triclinic C16H4Cl4N4 in P-1, under an applied pressure of 1 GPa / r2SCAN+D3(BJ) / volume 12 Å³ per atom; vs measured: C16H4Cl4N4 (P-1) at ambient pressure: volume 12.89 Å³/atom (296 K, diffraction)
monoclinic S2I in C2/m / PBEsol+D3 / volume 25 Å³ per atom